Sm(OH)2Cl (Pnma): theory against experiment

### Volume
| source | value | notes |
|---|---|---|
| DFT (r2SCAN) | 12.4 Å³/atom | calculated |
| HSE06+D3 | 11.95 Å³/atom | calculated |
| experiment | 12.42 Å³/atom | 296 K, diffraction |